Fe2In5Ti4 in P2/m
functional: PBE
average volume per atom: 18.3 A^3/atom

SiSn in Imm2, (001) in-plane biaxial strain of +2.4%
functional: PBEsol
average volume per atom: 27.4 A^3/atom

N5Nb3Ta2 in R-3m
functional: LAK
average volume per atom: 11.0 A^3/atom

Si in Ia-3
functional: r²SCAN
average volume per atom: 18.3 A^3/atom
measured: volume 18.26 Å³/atom (diffraction)

Ge5N8Si in Pm, (010) in-plane biaxial strain of -2%
functional: PET-OMAD-S+D3(BJ) (machine-learned potential)
average volume per atom: 11.5 A^3/atom

As3BiFe4Li4 in P4mm, uniaxially strained by -1.6% along [001]
functional: MACE-MPA-0 (machine-learned potential)
average volume per atom: 15.4 A^3/atom

GePdPtSi in Pm
functional: r²SCAN
average volume per atom: 15.6 A^3/atom

SnSi2O6 in C222
functional: rSCAN
average volume per atom: 16.1 A^3/atom